BaLa2In2Se7 [Pbam], on the r2SCAN+rVV10 structure | LC-ωPBE | theoretical smallest direct band-gap energy E_g,dir 5.92 eV
cubic rubidium cobalt fluoride [Pm-3m, #221] | GGA-PBE | theoretical smallest direct band-gap energy E_g,dir 0.74 eV
chalcopyrite silver aluminum telluride, on the r2SCAN+rVV10 structure | HLE17 | theoretical smallest direct band-gap energy E_g,dir 1.81 eV [measured: band gap 2.27 eV (chalcopyrite, 300 K)]
zircon-type lutetium orthovanadate, on the r2SCAN structure | mTASK | theoretical smallest direct band-gap energy E_g,dir 4.09 eV [measured: band gap 3.8 eV (single crystal)]
orthorhombic rubidium silver vanadium sulfide Rb2AgVS4 [Fddd, #70], on the r2SCAN+rVV10 structure | r2SCAN0 | theoretical smallest direct band-gap energy E_g,dir 3.38 eV
tetragonal lithium barium gallium selenide LiBa4Ga5Se12 [P-42_1c, #114], on the r2SCAN+rVV10 structure | an optimally tuned hybrid with spin-orbit coupling | theoretical smallest direct band-gap energy E_g,dir 3.51 eV
Sr-åkermanite (Sr2MgSi2O7) [P-421m], on the r2SCAN structure | CAM-B3LYP | theoretical smallest direct band-gap energy E_g,dir 9.82 eV
orthorhombic lanthanum sulfide [Pnma, #62] | r2SCAN0 | theoretical smallest direct band-gap energy E_g,dir 2.66 eV [measured: La2S3 (γ, Th3P4-defect structure, I-43d): optical gap 2.9 eV]
delafossite silver indium oxide, on the r2SCAN structure | PBE0 | theoretical smallest direct band-gap energy E_g,dir 3.24 eV [measured: smallest direct gap 3.0 eV (3-layer polytype, powder, diffuse reflectance)]
LiGaS2 [Pna21] | r2SCAN0 | theoretical smallest direct band-gap energy E_g,dir 5.35 eV [measured: band gap 3.93 eV (300 K, optical absorption)]
cotunnite (lead chloride), on the r2SCAN+rVV10 structure | G₀W₀@PBE | theoretical smallest direct band-gap energy E_g,dir 5.46 eV [measured: band gap 4.88 eV (orthorhombic, 298 K)]
rock salt calcium selenide, on the r2SCAN+rVV10 structure | LC-ωPBE | theoretical smallest direct band-gap energy E_g,dir 8.94 eV [measured: smallest direct gap 4.9 eV (NaCl type, single crystal, 2 K, direct gap at X point)]
KPb2Cl5 [P21/c], on the r2SCAN+rVV10 structure | G₀W₀@r2SCAN (remark: it relaxed far from the starting structure) | theoretical smallest direct band-gap energy E_g,dir 5.77 eV [measured: band gap 4.79 eV (monoclinic)]
CdI2-type TiCl2 [P-3m1] | revPBE | theoretical smallest direct band-gap energy E_g,dir 0.15 eV
chalcopyrite copper gallium sulfide | GGA-PBEsol | theoretical smallest direct band-gap energy E_g,dir 0.81 eV [measured: band gap 2.38 eV (chalcopyrite, 298 K)]
α-dysprosium(III) sulfide | GGA-PBE (remark: 4f levels left out) | theoretical smallest direct band-gap energy E_g,dir 0.76 eV [measured: band gap 1.77 eV (orthorhombic)]
tetragonal TlS [I4/mcm], on the r2SCAN+rVV10 structure | CAM-B3LYP | theoretical smallest direct band-gap energy E_g,dir 4.00 eV [measured: TlS (α-NaFeO2 type, R-3m): optical gap 1.0 eV (normal conditions, approximate, optical absorption)]
CaTi2O4-type magnesium chromite | r2SCANh | theoretical smallest direct band-gap energy E_g,dir 3.67 eV [measured: MgCr2O4 (Fd-3m): band gap 3.47 eV (nanostructure, UV-vis absorbance)]
K3SmGa3B12S12I [P6322], on the r2SCAN structure | DD-RSH-CAM (remark: 4f levels left out) | theoretical smallest direct band-gap energy E_g,dir 4.36 eV [measured: optical gap 2.35 eV (diffuse reflectance)]
monoclinic yttrium molybdenum oxide Y2Mo4O15 [P2_1/c, #14], on the r2SCAN structure | r2SCANh | theoretical smallest direct band-gap energy E_g,dir 4.64 eV
monoclinic barium tin sulfide BaSnS2 [P2_1/c, #14], on the r2SCAN+rVV10 structure | B3LYP | theoretical smallest direct band-gap energy E_g,dir 3.03 eV [measured: band gap 2.4 eV (monoclinic)]
chalcopyrite zinc germanium phosphide [I-42d, #122], on the r2SCAN structure | an optimally tuned hybrid with spin-orbit coupling | theoretical smallest direct band-gap energy E_g,dir 2.05 eV [measured: smallest direct gap 2.34 eV (chalcopyrite, 298 K, at Gamma)]
CdCl2-type CoCl2 [R-3m], on the r2SCAN+U+rVV10 structure | LC-ωPBE | theoretical smallest direct band-gap energy E_g,dir 9.54 eV [measured: optical gap 3.35 eV (single crystal, charge-transfer absorption edge)]
chalcopyrite copper aluminum disulfide [I-42d, #122] | SCAN | theoretical smallest direct band-gap energy E_g,dir 2.29 eV [measured: band gap 3.5 eV (chalcopyrite, 298 K)]